With r2SCAN+rVV10, we obtain for VSi$_2$ (Fddd) a density of states within about 0.2 eV of the Fermi level of 0.423 states/eV per atom.
With AM05, we obtain for NiV$_2$Si$_2$ (Immm) a density of states within about 0.2 eV of the Fermi level of 0.517 states/eV per atom.
With DFT-PBEsol, we obtain for TaW$_2$ (Cmcm) a density of states within about 0.2 eV of the Fermi level of 0.403 states/eV per atom.
Calculations on rock-salt ZnSe with DFT-PBEsol yield a density of states within about 0.2 eV of the Fermi level of 0.353 states/eV per atom and a mean Fermi velocity of 4.910 10⁵ m/s.
Calculations on GaCa$_4$P (P4/mmm) with LDA (VWN) yield a density of states within about 0.2 eV of the Fermi level of 0.526 states/eV per atom.
With DFT-HSE06, we obtain for blue gold (In$_2$Au) (ε_[111] = -0.8%, uniaxial) a density of states within about 0.2 eV of the Fermi level of 0.305 states/eV per atom, a mean Fermi velocity of 13.80 10⁵ m/s, an energy relative to the unstrained cell of 0.256 meV/atom and a uniaxial stress, positive in tension of -0.530 GPa.
With DFT (LDA), we obtain for AuSc$_2$Mg (P4/mmm) a density of states within about 0.2 eV of the Fermi level of 0.904 states/eV per atom and a mean Fermi velocity of 2.851 10⁵ m/s.
Calculations on Ni$_2$Ti (Fd$\bar{3}$m) with DFT-PBEsol yield a density of states within about 0.2 eV of the Fermi level of 1.325 states/eV per atom, a shear modulus (Hill average) of 99.37 GPa, a Young's modulus (Hill average) of 256.6 GPa, an elastic constant C11 of 312.9 GPa, an elastic constant C12 of 151.0 GPa and an elastic constant C44 of 114.0 GPa.
With DFT-HSE06, we obtain for RuLaSr (Cmcm) a density of states within about 0.2 eV of the Fermi level of 0.974 states/eV per atom.
With LAK, we obtain for Cu$_2$PtTi (Cmcm) a density of states within about 0.2 eV of the Fermi level of 0.748 states/eV per atom.
Experiment gives unstrained Pd (Fm-3m) a plasma energy of 6.5 eV (crystalline, Drude fit). Calculations on Pd (Fm$\bar{3}$m) (ε$_{biax}$ = -1.6% in the (110) plane) with AM05 yield a density of states within about 0.2 eV of the Fermi level of 2.130 states/eV per atom, a mean Fermi velocity of 3.083 10⁵ m/s, a Drude plasma energy (mean over directions) of 7.655 eV, a resistivity times mean free path, ρλ (mean over directions) of 4.004 10⁻¹⁶ Ω m², an energy relative to the unstrained cell of 5.857 meV/atom and a mean in-plane stress, positive in tension of -4.058 GPa.
Measurements on unstrained AlMn2B2 (Cmmm) find an ordered moment of 0.71 μB (for Mn, at 1.6 K, by neutron diffraction). With PBEsol+SOC, we obtain for AlMn$_2$B$_2$ MAB phase (ε_[100] = +2%, uniaxial) a density of states within about 0.2 eV of the Fermi level of 0.560 states/eV per atom, a largest spin moment on one atom of 0.400 μB and a largest orbital moment on one atom, in size of 0.002 μB.
Calculations on ordered Sn$_{0.5}$Ge$_{0.5}$ (F$\bar{4}$3m) ((110) in-plane biaxial strain of -2.25%, no out-of-plane cell relaxation) with mBEEF yield a density of states within about 0.2 eV of the Fermi level of 0.010 states/eV per atom, an energy relative to the unstrained cell of 14.40 meV/atom and a mean in-plane stress, positive in tension of -3.501 GPa.
Calculations on SnGaSb (P$\bar{3}$m1) (ε_[1$\bar{1}$00] = -1.5%, uniaxial) with OFR2 yield a density of states within about 0.2 eV of the Fermi level of 0.026 states/eV per atom, an energy relative to the unstrained cell of 1.446 meV/atom and a uniaxial stress, positive in tension of -1.014 GPa.
With AM05, we obtain for AlIrNb$_6$ (Pm$\bar{3}$) a density of states within about 0.2 eV of the Fermi level of 0.921 states/eV per atom.
With SCAN, we obtain for AlIr$_2$Sr$_2$Si (P4mm) (ε$_{biax}$ = -1.5% in the (001) plane) a density of states within about 0.2 eV of the Fermi level of 0.524 states/eV per atom, an energy relative to the unstrained cell of 6.770 meV/atom and a mean in-plane stress, positive in tension of -3.097 GPa.
Calculations on Mo$_3$SSe$_3$Te$_2$ (P3m1) (lattice fixed to that of Zr$_3$SSe$_3$Te$_2$) with r2SCAN+rVV10 yield a density of states within about 0.2 eV of the Fermi level of 0.558 states/eV per atom, a spin polarisation near the Fermi level of 93.71 % and a largest spin moment on one atom of 1.928 μB.
Calculations on IrNbTa$_2$ (Ama2) with DFT-PBEsol yield a density of states within about 0.2 eV of the Fermi level of 0.538 states/eV per atom, a shear modulus (Hill average) of 124.0 GPa, a Young's modulus (Hill average) of 320.1 GPa, a Poisson's ratio (Hill average) of 0.290, a longitudinal speed of sound in a polycrystal of 5.112 km/s and a transverse speed of sound in a polycrystal of 2.777 km/s.
With r2SCAN+SOC, we obtain for ordered In$_{0.5}$Al$_{0.25}$Ga$_{0.25}$S (I$\bar{4}$2m) a density of states within about 0.2 eV of the Fermi level of 0.036 states/eV per atom.
Calculations on InNiPt$_2$ (P4/mmm) with MS1 yield a density of states within about 0.2 eV of the Fermi level of 0.473 states/eV per atom, a mean Fermi velocity of 4.012 10⁵ m/s, a spin polarisation near the Fermi level of -47.38 % and a largest spin moment on one atom of 0.797 μB.
With DFT-r2SCAN, we obtain for CuTe2S (Cm) (on the lattice of AgTe2S) a density of states within about 0.2 eV of the Fermi level of 0.358 states/eV per atom, a mean Fermi velocity of 4.955 10⁵ m/s, a Drude plasma energy (mean over directions) of 3.253 eV and a resistivity times mean free path, ρλ (mean over directions) of 28.15 10⁻¹⁶ Ω m².
With revTPSS, we obtain for Hf$_4$N (Pm$\bar{3}$m) (ε_[001] = -2.25%, uniaxial) a density of states within about 0.2 eV of the Fermi level of 0.866 states/eV per atom, an energy relative to the unstrained cell of 5.657 meV/atom and a uniaxial stress, positive in tension of -4.663 GPa.
With WC, we obtain for MgCu2-type Pt$_2$Ba a density of states within about 0.2 eV of the Fermi level of 0.592 states/eV per atom.
Calculations on Ga2Al2N3As (P3m1) with DFT (LDA) yield a density of states within about 0.2 eV of the Fermi level of 0.137 states/eV per atom.
With DFT-PBEsol, we obtain for CuYGe (P63mc) (on the lattice of CuYSn) a density of states within about 0.2 eV of the Fermi level of 0.163 states/eV per atom.
With DFT-PBEsol, we obtain for Ru$_3$HfTaTi (P3m1) (lattice fixed to that of TiTaNbRu$_3$) a density of states within about 0.2 eV of the Fermi level of 0.604 states/eV per atom, a Drude plasma energy (mean over directions) of 4.447 eV, a Drude plasma energy (in the basal plane) of 4.305 eV, a Drude plasma energy (along c) of 4.719 eV, a resistivity times mean free path, ρλ (mean over directions) of 12.78 10⁻¹⁶ Ω m² and a resistivity times mean free path, ρλ (in the basal plane) of 13.33 10⁻¹⁶ Ω m².
With EV93, we obtain for NbSi2C3 (P3m1) a density of states within about 0.2 eV of the Fermi level of 0.477 states/eV per atom, a Drude plasma energy (mean over directions) of 2.755 eV, a Drude plasma energy (in the basal plane) of 2.864 eV, a Drude plasma energy (along c) of 2.523 eV, a resistivity times mean free path, ρλ (mean over directions) of 16.09 10⁻¹⁶ Ω m² and a resistivity times mean free path, ρλ (in the basal plane) of 15.40 10⁻¹⁶ Ω m².
Calculations on Al$_3$MoY$_4$ (I4/mmm) with DFT (LDA) yield a density of states within about 0.2 eV of the Fermi level of 0.776 states/eV per atom.
Calculations on MoZr$_2$N (Immm) with DFT-PBEsol yield a density of states within about 0.2 eV of the Fermi level of 0.709 states/eV per atom, a mean Fermi velocity of 3.159 10⁵ m/s, a Drude plasma energy (mean over directions) of 3.723 eV and a resistivity times mean free path, ρλ (mean over directions) of 12.90 10⁻¹⁶ Ω m².
Calculations on CsCl-type AlRh ((110) in-plane biaxial strain of -3%, no out-of-plane cell relaxation) with DFT-PBEsol yield a density of states within about 0.2 eV of the Fermi level of 0.262 states/eV per atom, a mean Fermi velocity of 5.755 10⁵ m/s, an energy relative to the unstrained cell of 40.78 meV/atom and a mean in-plane stress, positive in tension of -18.03 GPa.
Calculations on Au$_2$MgBa (R$\bar{3}$m) with DFT (LDA) yield a density of states within about 0.2 eV of the Fermi level of 0.473 states/eV per atom and a mean Fermi velocity of 6.043 10⁵ m/s.
With DFT-PBEsol, we obtain for CuAu$_5$ (P4/mmm) a density of states within about 0.2 eV of the Fermi level of 0.308 states/eV per atom, a Drude plasma energy (mean over directions) of 8.473 eV, a Drude plasma energy (in the basal plane) of 8.559 eV, a Drude plasma energy (along c) of 8.299 eV, a resistivity times mean free path, ρλ (mean over directions) of 8.655 10⁻¹⁶ Ω m² and a resistivity times mean free path, ρλ (in the basal plane) of 8.398 10⁻¹⁶ Ω m².